[PW91] BaB2ZrO6 in R-3, -3% biaxial strain in the (0001) plane, other dimensions held: computed band gap = 4.80 eV
[r2SCAN] PdCuAgCo in P3m1, no. 156: computed band gap = 0.00 eV
[LDA] Cs2S3 in Cmc21, no. 36: computed band gap = 1.20 eV
[HSE03] ordered Ga0.5Al0.5As in P-4m2, no. 115, on the lattice of GaAlP2: computed band gap = 1.66 eV
[PBE0] NiCO3 in R-3c (remark: not the ground state): computed band gap = 5.55 eV
[PBE] GaAlN2 in P3m1, +1% biaxial strain in the (0001) plane: computed band gap = 2.81 eV
[HSE06@PBE] ordered W0.5Mo0.5S2 in P-6m2, no. 187: computed band gap = 1.29 eV; vs experimental value: W0.5Mo0.5S2 (alloy, P63/mmc): band gap 1.4 eV (photoluminescence at ambient conditions)
[PBEsol+D3(BJ)] Na3Sb in Pmm2, no. 25, on the lattice of Ag3Sb: computed band gap = 0.00 eV; vs experimental value: Na3Sb (hexagonal, Na3As type, P63/mmc): band gap 1.1 eV (n-type)
[PBE] InSbSeTe2, freestanding sheet, +0.5% biaxial strain in its plane: computed band gap = 0.60 eV
[PBEsol+D3(BJ)] defect chalcopyrite Ga2ZnS4: computed band gap = 2.34 eV
[GW (G0W0 from PBE)] hexagonal La2O3, -1% biaxial strain in the (0001) plane (remark: doubtful: the step to a band edge, which was taken from another method's bands, may not hold here): computed band gap = 5.29 eV; vs experimental value: unstrained La2O3 (P-3m1): band gap 5.4 eV (single crystal, optical absorption edge)
[r2SCAN] α-GeTe in R3m, no. 160, -2% biaxial strain in the (0001) plane (remark: doubtful: the gap is so narrow that the bands may be crossed or inverted): computed band gap = 0.05 eV; vs experimental value: unstrained GeTe (distorted rock salt, R3m): band gap 0.6 eV
[r2SCAN] rock-salt CaS in Fm-3m: computed band gap = 2.80 eV; vs experimental value: band gap 4.4 eV (indirect)
[PBE] Pb2NbTiO6 in P4/mmm, +3.6% biaxial strain in the (110) plane: computed band gap = 0.00 eV
[GW (G0W0 from PBE)] cubic CsGeI3 in Pm-3m, no. 221: computed band gap = 0.96 eV; vs experimental value: CsGeI3 (perovskite): band gap 1.6 eV
[r2SCAN] InAs in P63/mmc, no. 194: computed band gap = 0.00 eV; vs experimental value: InAs (zinc blende, F-43m): band gap 0.36 eV
[r2SCAN] Sn2Ni3Au2 in Cm, no. 8, -0.8% uniaxial strain along [010]: computed band gap = 0.00 eV
[HSE06] TiSiC2 in P63mc, no. 186: computed band gap = 2.00 eV
[PBEsol+D3(BJ)] 8H-ZnS, +1% biaxial strain in the (0001) plane: computed band gap = 2.31 eV; vs experimental value: unstrained ZnS (8H, P63mc): band gap 3.83 eV
[PBEsol] Hf4Zn3SnO12 in Im-3, no. 204, +2.4% uniaxial strain along [110]: computed band gap = 3.39 eV
[PBEsol+SOC] Zr2PtNi in P4/mmm: computed band gap = 0.00 eV
[PBEsol] ordered PbSe0.5Te0.5 in P4/mmm, no. 123, P2/m order with 67% unlike pairs: computed band gap = 0.00 eV; vs experimental value: PbSe0.5Te0.5 (alloy, Fm-3m): band gap 0.3 eV (300 K, optical gap)
[PBE] ordered Cd0.8Zn0.2Te in Cm, no. 8, -1.5% biaxial strain in the (001) plane: computed band gap = 0.83 eV; vs experimental value: Cd0.8Zn0.2Te (alloy, F-43m): optical gap 1.57 eV (300 K, transmission cut-on energy, optical transmission)
[HSE06@PBE] CdKCsSe2 in P-4m2, no. 115: computed band gap = 1.77 eV
[PBE0@PBE] A-type Y2O3 in P-3m1, no. 164: computed band gap = 6.71 eV; vs experimental value: Y2O3 (Ia-3): band gap 5.6 eV (approximate value)
[MS2] VCuOTe in P4/nmm, no. 129, +1% biaxial strain in the (001) plane: computed band gap = 0.00 eV
[r2SCAN+rVV10] Al2B4N5P in Cm: computed band gap = 0.00 eV
[HSE06+D3(BJ)-ATM] luzonite Ga0.75Al0.25As in P-43m, no. 215, +2.4% biaxial strain in the (001) plane, other dimensions held: computed band gap = 1.18 eV; vs experimental value: Ga0.75Al0.25As (alloy, F-43m): band gap 1.81 eV (film, 300 K, direct, reflectivity)
[LAK] Heusler SnCo2Ti in Fm-3m, no. 225, at 4.5 GPa: computed band gap = 0.00 eV
[PBEsol] EuAgNiP2 in I-4m2: computed band gap = 0.00 eV
[PBE] SnZrSi2O8 in I-4m2, on the lattice of SnGeSi2O8: computed band gap = 3.80 eV
[r2SCANh] ordered Hg0.5Cd0.5Se0.5Te0.5 in Pmm2, no. 25: computed band gap = 0.58 eV